{"compound": "Y2Pt4InAl(10-10) surface", "space_group": "P-3m1", "system": "3.8 Å thick", "method": "HSE06", "remark": "doubtful", "work function φ [eV]": 3.63}
{"compound": "Ta5B2Ge", "space_group": "I4/mcm", "system": "Al substituting for B, 25% Al", "method": "rev-vdW-DF2", "N(E) within ~0.4 eV of EF [states/eV per atom]": 0.403}
{"compound": "In2AsSb(100) surface", "space_group": "C2/m", "system": "13.5 Å thick", "method": "MS-PBEl", "computed band gap [eV]": 0.00, "measured": "InAs0.50Sb0.50 (alloy, zinc blende, F-43m): band gap = 0.11 eV (film, 5 K, magneto-infrared transmission)"}
{"compound": "Pt5Se8Te2", "space_group": "P-3m1", "system": "neutral Pt interstitial, 45-atom cell", "method": "HISS", "N(E) within ~0.4 eV of EF [states/eV per atom]": 0.170}
{"compound": "TaNb3N4O4", "space_group": "C2", "method": "PBEsol", "me* [m_0]": 0.35}
{"compound": "RbLi2F3", "space_group": "Immm", "system": "(100) surface, 7.7 Å film", "method": "mBEEF", "EA [eV]": 0.95}
{"compound": "K2TiBrCl5", "space_group": "I4mm", "method": "r2SCAN", "remark": "doubtful", "directional harmonic mean hole mass ⟨1/mh*⟩⁻¹ [m_0]": 1.178}
{"compound": "Ir3Si", "space_group": "I4/mcm", "system": "Zn_Si center, 1 of 8 replaced", "method": "PBEsol", "energy of substitution [eV]": 2.29}
{"compound": "In3AlP2As2", "space_group": "Amm2", "system": "Sn_In center (site 2 of 2), 1 of 12 replaced", "method": "vdW-DF3-opt2", "remark": "doubtful: it includes the strain energy of another functional's geometry", "energy of substitution [eV]": 0.84}
{"compound": "MnIrPt2", "space_group": "P4/mmm", "method": "OFR2", "N(E) within ~0.4 eV of EF [states/eV per atom]": 0.858, "maximum site-projected spin moment [μ_B]": 3.668}
{"compound": "Pd2Ag5", "space_group": "C2/m", "system": "neutral Ag vacancy (site 3 of 3), 28-atom cell", "method": "PBEsol", "N(E) within ~0.4 eV of EF [states/eV per atom]": 0.290}
{"compound": "In2PAs(110) surface", "space_group": "Pca21", "system": "10.3 Å thick", "method": "PBEsol", "valence band maximum below the vacuum level [eV]": 4.67}
{"compound": "PdPb2(100) surface", "space_group": "I4/mcm", "system": "6.9 Å thick", "method": "HSE06", "N(E) within ~0.2 eV of EF [states/eV per atom]": 0.296}
{"compound": "BaTiPt(101) surface", "space_group": "P4/nmm", "system": "11.6 Å thick", "method": "PBEsol", "N(E) within ~0.2 eV of EF [states/eV per atom]": 1.306}
{"compound": "stannite Cu2HgSiTe4", "system": "Pt_Si center, 1 of 5 replaced", "method": "HSE06", "energy of substitution [eV]": 0.77}
{"compound": "Cd9Hg6Te2Se13", "space_group": "Cm", "system": "close dopant pair", "method": "WC", "remark": "doubtful: it includes the strain energy of another functional's geometry", "binding energy Eb of the defect pair (negative for attraction) [eV]": -0.061}
{"compound": "D022 niobium trialuminide", "system": "La_Nb center, 1 of 9 replaced", "method": "HSE06", "energy of substitution [eV]": 3.00}
{"compound": "VCo2Pt", "space_group": "R-3m", "system": "Co_Pt⁰ center, supercell size: 36 atoms", "method": "vdW-DF2", "remark": "doubtful", "N(E) within ~0.4 eV of EF [states/eV per atom]": 0.825, "spin polarization near the Fermi level [%]": -17.71, "M_tot per cell [μ_B]": 8.709, "maximum site-projected spin moment [μ_B]": 0.727}
{"compound": "LiNbO3-type zinc metastannate", "space_group": "R3c", "system": "Na_Sn center, 12.5% Na-doped", "method": "r2SCAN", "unit-cell edge length a [Å]": 5.266, "c [Å]": 14.10, "avg. dopant–NN distance (6 neighbors) [Å]": 2.264, "change in cell volume per atom [%]": 0.400}
{"compound": "CdZnSSe(100) surface", "space_group": "Pmn21", "system": "8.1 Å thick", "method": "r2SCAN", "computed band gap [eV]": 2.40, "measured": "Cd0.5Zn0.5S0.5Se0.5 (wurtzite, P63mc): band gap = 2.45 eV (film, 300 K, optical transmission)"}
{"compound": "GeSH2", "space_group": "Cm", "system": "S_Ge⁰ center, supercell size: 36 atoms", "method": "r2SCAN+rVV10", "M_tot per cell [μ_B]": 2, "maximum site-projected spin moment [μ_B]": 0.516}
{"compound": "orthorhombic gadolinium aluminate(100) surface", "system": "10.6 Å thick", "method": "HSE12s", "magnetic moment [μB/atom]": 1.40}
{"compound": "CsRb2Ag3BiSb", "space_group": "R3m", "method": "r2SCAN", "directional harmonic mean hole mass ⟨1/mh*⟩⁻¹ [m_0]": 0.624, "arithmetic mean of the Voigt and Reuss shear moduli [GPa]": 9.13, "isotropic Young's modulus in the Voigt–Reuss–Hill (VRH) scheme [GPa]": 23.50, "excess enthalpy over a mechanical mixture of R-3m CsRb2Ag3Bi2 and R-3m CsRb2Ag3Sb2 [meV/atom]": 0.686, "polycrystalline Poisson's ratio ν (Hill average)": 0.286, "polycrystalline longitudinal sound velocity [km s⁻¹]": 2.335}
{"compound": "Ti2NiPd3Si2Ge2", "space_group": "C2", "method": "PET-OMat-S (machine-learned potential)", "arithmetic mean of the Voigt and Reuss shear moduli [GPa]": 31.55, "isotropic Young's modulus in the Voigt–Reuss–Hill (VRH) scheme [GPa]": 88.01, "highest Gamma-point phonon wavenumber of the calculated cell [cm-1]": 455.0, "excess enthalpy over a mechanical mixture of I4mm TiNi2SiGe and I4mm TiPd2SiGe [meV/atom]": 12.76, "polycrystalline Poisson's ratio ν (Hill average)": 0.395, "polycrystalline longitudinal sound velocity [km s⁻¹]": 4.995}